Within HISS, Ta3Li2 (No. 139) is found to have a lowest optical phonon at the zone centre (negative if imaginary) of 93.89 cm⁻¹.

Within DFT-r2SCAN, ordered Mg0.5Cd0.5S (No. 160) (+1% uniaxial strain along [0001], other dimensions held) is found to have an energy relative to the unstrained cell of 0.598 meV/atom and a uniaxial stress, positive in tension of 0.988 GPa.

Within DFT-HSE06, Ba2Ag2CoO2Se2 (No. 139) is found to have a largest spin moment on one atom of 2.717 μB. In the lab, it shows an ordered moment of 3.97 μB (for Co, 5 K, powder neutron diffraction).

Within rev-vdW-DF2, Al3B2As5 (No. 44) (-3% biaxial strain in the (100) plane) is found to have a calculated band gap of 0.53 eV.

Within DFT-r2SCAN, Cd3Hg3Se2Te4 (No. 8) (+1.2% uniaxial strain along [010]) is found to have a longest distance from Se to its first shell of neighbours of 2.719 Å and a mean transverse strain of -0.420 %.

Within DFT-r2SCAN, AuInTe2 (No. 1) (remark: without LO-TO splitting) is found to have a highest zone-center phonon frequency of 191 cm-1.

Nb3TiCN2 (No. 71) was studied in r2SCAN+rVV10, where its density of states within about 0.2 eV of the Fermi level equals 0.484 states/eV per atom.

MgPbSn4Se5S (No. 6) was studied in DFT-PBEsol, where its volume equals 25.6 Å³/atom.